Calculated properties

[DFT (r2SCAN)] ZrPbO4 (I41/a, tetragonal): volume = 12.2 Å³/atom
[SevenNet-l3i5 (machine-learned potential)] AgAuCdGeTe4 (I-4, tetragonal): shear modulus (Hill average) = 10.36 GPa, Young's modulus (Hill average) = 28.49 GPa, elastic constant C11 = 47.05 GPa, elastic constant C12 = 33.44 GPa, elastic constant C13 = 33.64 GPa, elastic constant C33 = 45.09 GPa
[DFT-PBEsol] ZnTl2 (I4/mcm), on the lattice of ZnIn2: density of states within about 0.2 eV of the Fermi level = 0.369 states/eV per atom
[PET-OMat-S (machine-learned potential)] Ga5NPAs3 (Cm, monoclinic): formation energy = -0.27 eV/atom
[hybrid DFT (HSE06)] Y5In (P4/mmm, tetragonal): formation energy = -0.18 eV/atom
[DFT-PBEsol] Tl3TaS4 (I-43m, cubic): calculated smallest direct gap = 2.420 eV; vs measured: band gap 2.7 eV (optical absorption edge)
[hybrid DFT (HSE06)] LuCoC2 (Amm2, orthorhombic), sheared by +2.25% between the [001] and [010] axes: density of states within about 0.2 eV of the Fermi level = 0.173 states/eV per atom, energy relative to the unstrained cell = 2.743 meV/atom, shear stress = 3.456 GPa
[DFT (r2SCAN)] Ta2W2Cu (I4/mmm, tetragonal): phonon-limited resistivity at 300 K = 36.4 μΩ cm